AlN (Fm-3m) (-1% uniaxial strain along [110]) was studied in MEAM (force field), where its atomic volume equals 8.5 Å3/atom. In experiments on unstrained AlN (P63mc), the volume is 10.43 Å³/atom (diffraction).
Within DFT-PBEsol, Cd5S4Se (I4/m, #87) is found to have an atomic volume of 20.1 Å3/atom.
Within PET-OMAD-S (machine-learned potential), AgPtB (P-3m1) (-3% uniaxial strain along [11-20]) is found to have an atomic volume of 13.0 Å3/atom.
Rb2KNb3O9 (P3m1) was studied in DFT (LDA), where its atomic volume equals 12.8 Å3/atom.